First-principles data

With MACE-MPA-0 (machine-learned potential), we obtain for Ti4In2CN (P-3m1) a bulk modulus B of 144 GPa. With Stillinger-Weber (force field), we obtain for CdZn5S3Se3 (Cm, #8) a bulk modulus B of 74 GPa. With MACE-MPA-0 (machine-learned potential), we obtain for B2 RhAl (Pm-3m) a bulk modulus B of 204 GPa. With MACE-MPA-0 (machine-learned potential), we obtain for NbMoN2 (P6_3/mmc, #194) a bulk modulus B of 424 GPa. Calculations on Pb2GaVO6 (P4/mmm, #123) with PET-MAD-S 1.6 (machine-learned potential) yield a bulk modulus B of 171 GPa. With PET-MAD-S 1.6 (machine-learned potential), we obtain for ordered Sn0.25Si0.75 (P-4m2, #115) (lattice parameters set to GeSi3 values) a bulk modulus B of 122 GPa. Calculations on WRu3 (Pm-3m, #221) with MACE-MPA-0 (machine-learned potential) yield a bulk modulus B of 320 GPa. Calculations on L12 NbCo3 with MACE-MPA-0 (machine-learned potential) yield a bulk modulus B of 235 GPa. With DFT-PBE, we obtain for LiPbAs (P4_2/mmc, #131) a bulk modulus B of 33 GPa. Calculations on Hg2Zn2S3Se (Pm, #6) with DFT-PBE yield a bulk modulus B of 54 GPa. Calculations on Cd2InGaO5 (P6_3/mmc, #194) with SevenNet-l3i5 (machine-learned potential) yield a bulk modulus B of 130 GPa. With DFT (LDA), we obtain for rock salt scandium(III) nitride a bulk modulus B of 221 GPa. Experimentally, it has a bulk modulus of 221 GPa (powder, synchrotron XRD in a diamond anvil cell to 53.9 GPa). Calculations on Tl2BiSbS4 (C2/m, #12) with DFT-PBEsol yield a bulk modulus B of 48 GPa. Calculations on zirconium(IV) silicate (ZrSiO4) (F-43m, #216) with PET-OMat-S (machine-learned potential) yield a bulk modulus B of 103 GPa. Experiment gives ZrSiO4 (zircon, I41/amd) a bulk modulus of 227 GPa (single crystal, 298 K, assumed K' of 6.5; data considered anomalous, high-pressure X-ray diffraction). With DFT-PBE, we obtain for Cs3La3Si2Br4 (Cc, #9) a bulk modulus B of 17 GPa. Calculations on MgCuO2 (P3m1, #156) with CHGNet 0.3.0 (machine-learned potential) yield a bulk modulus B of 101 GPa. Calculations on Cs2SeBrF6 (Fm-3m, #225) with PET-MAD-S 1.6 (machine-learned potential) yield a bulk modulus B of 17 GPa. Calculations on Cd2Zn2S3Se (P3m1, #156) with DFT-PBEsol yield a bulk modulus B of 65 GPa. Calculations on Fe2Pt3Pd3 (P4mm) with EAM (force field) yield a bulk modulus B of 231 GPa. Calculations on LiPd7 (Fm-3m, #225) with GFN1-xTB (tight binding) yield a bulk modulus B of 126 GPa. With PET-OMat-S (machine-learned potential), we obtain for C (Ia-3) a bulk modulus B of 390 GPa. As measured, C (diamond, Fd-3m) has a bulk modulus of 443 GPa. With PET-MAD-S 1.6 (machine-learned potential), we obtain for CuH2 (P4_2/mnm, #136) a bulk modulus B of 97 GPa. Calculations on PtCo2Si3 (P4/mmm, #123) with DFT-PBEsol yield a bulk modulus B of 222 GPa. Calculations on K4PBr (R-3m, #166) with PET-OMAD-S (machine-learned potential) yield a bulk modulus B of 10 GPa.